Calculated properties

| compound | space group | case | functional | remark | theoretical minimum direct band gap [eV] | experiment |
|---|---|---|---|---|---|---|
| wolframite nickel tungstate | - | r2SCAN+U relaxed structure | HISS | - | 4.99 | NiWO4 (P2/c): smallest direct gap = 3.0 eV (nanostructure, UV-Vis-NIR absorbance) |
| SrNa2GeS4 | R3c, no. 161 | - | HSE06 | - | 3.82 | band gap = 3.8 eV (powder, optical absorption edge) |
| wurtz-kesterite SnZnLi2Se4 | - | geometry optimized with r2SCAN | G₀W₀@PBE | - | 2.86 | band gap = 1.87 eV (monoclinic) |
| Ag5IO6 (silver orthoperiodate) | R-3c, no. 167 | geometry optimized with r2SCAN | r²SCANh | - | 1.03 | band gap = 1.4 eV (optical) |
| Zn2P2S6 | C2/m | on the r2SCAN+rVV10 structure | LC-ωPBE | - | 8.57 | - |
| Hg3AsS4Cl | P63mc, no. 186 | geometry optimized with r2SCAN | G₀W₀@HSE06 | - | 3.30 | - |
| rhombohedral cesium germanium bromide | R3m, no. 160 | after r2SCAN+rVV10 structural relaxation | G₀W₀@r²SCAN | - | 2.24 | - |
| Cs2CdGe3Se8 | P212121 | on the r2SCAN+rVV10 structure | HSE06 | - | 2.44 | band gap = 2.49 eV (orthorhombic) |
| Li2MoO6Te | P21/c, no. 14 | geometry optimized with r2SCAN | G₀W₀@r²SCAN, plus r²SCAN's shift by spin-orbit coupling | - | 5.26 | - |
| Ba2TiO4 | P21/c | - | r²SCAN0 | - | 7.00 | - |
| alpha-zinc molybdate | - | - | PBEsol | - | 3.55 | optical gap = 3.96 eV (roughly, as the cut-off of a 2 mm thickness, at an unstated temperature, by optical transmission, on a single crystal) |
| fluorite-type barium fluoride | - | - | PBE | - | 6.81 | smallest direct gap = 11.0 eV (fluorite, single crystal, Γ15-Γ1 interband transition, above exciton peak, reflection spectra) |
| wulfenite (lead molybdate) | - | - | B3LYP | - | 4.58 | - |
| olivine-type ZnTm2S4 | - | geometry optimized with r2SCAN | DD-r²SCANH | 4f levels left out | 3.89 | band gap = 3.6 eV (olivine type) |
| CaV2O6 (calcium metavanadate) | C2/m, no. 12 | - | HSEsol | - | 4.70 | - |
| GaCl3 (gallium trichloride) | C2/m, no. 12 | - | RPBE | it relaxed far from the starting structure | 4.24 | - |